With N12, we obtain for CsRb$_2$KH$_4$ (P4/mmm, no. 123) (-3% biaxial strain parallel to (001)) (remark: without LO-TO splitting) a highest zone-center phonon frequency of 771 cm-1.

With HSE, we obtain for Li$_3$ReO$_4$ (I$\bar{4}$2m, no. 121) (under 5 GPa) a change in volume of -7.637 %.

When unstrained W (Im-3m) is measured, the volume is 15.85 Å³/atom (diffraction). Calculations on W (tungsten) (-0.5% axial strain in the [111] direction) with GFN1-xTB (tight binding) yield a volume of 17.0 Å³/atom.

Calculations on TaCu$_3$ (Pm$\bar{3}$m, no. 221) with SevenNet-l3i5 (machine-learned potential) yield a volume of 13.7 Å³/atom.

Calculations on MnPtH$_6$ (R$\bar{3}$, no. 148) with LDA+U yield a mean electron effective mass of 0.77 m_e.

With TM, we obtain for Be$_4$Te$_3$O (Amm2, no. 38) a volume of 18.4 Å³/atom.

With HSEsol+SOC, we obtain for AgPt (P4/mmm, no. 123) (3/3 superlattice) a volume of 15.7 Å³/atom.

Calculations on ZrTe$_2$ (zirconium ditelluride) (C2/m, no. 12) with PET-OMAD-S (machine-learned potential) (remark: without LO-TO splitting) yield a highest zone-center phonon frequency of 224 cm-1.

With GGA-PBEsol, we obtain for SbAlPAs (Cc) a lowest optical phonon at the zone centre (negative if imaginary) of 62.03 cm⁻¹.

Calculations on ZnV$_2$O$_6$ (zinc metavanadate) (Amm2, no. 38) ((001) in-plane biaxial strain of +2%, no out-of-plane cell relaxation) with GGA-PBEsol yield an energy relative to the unstrained cell of 7.297 meV/atom and a mean in-plane stress, positive in tension of 3.800 GPa.

With PET-MAD-S 1.6 (machine-learned potential), we obtain for MoNb2Al9 (Fmmm) a bulk modulus of 124 GPa.

With MACE-MPA-0 (machine-learned potential), we obtain for La2Co2SnSi (P4mm) a shear modulus (Hill average) of 29.36 GPa, a Young's modulus (Hill average) of 75.28 GPa, an elastic constant C11 of 114.5 GPa, an elastic constant C12 of 36.63 GPa, an elastic constant C13 of 35.85 GPa and an elastic constant C33 of 79.85 GPa.

Calculations on MgBi2F8 (C2/m) with PET-MAD-S 1.6+D3(BJ) (machine-learned potential) yield a formation energy of -2.97 eV/atom.

Calculations on SrCaPd$_2$O$_6$ (Amm2, no. 38) with CAM-B3LYP yield a calculated band gap of 5.39 eV.

Calculations on Ba$_2$ZrTiS$_6$ (Fm$\bar{3}$m, no. 225) with r²SCAN (remark: doubtful: the gap is so narrow that the bands may be inverted) yield a mean electron effective mass of 0.24 m_e.

Calculations on In$_4$NAs$_3$ (P3m1, no. 156) (under 4.5 GPa) with r²SCAN+SOC yield a volume of 23.5 Å³/atom.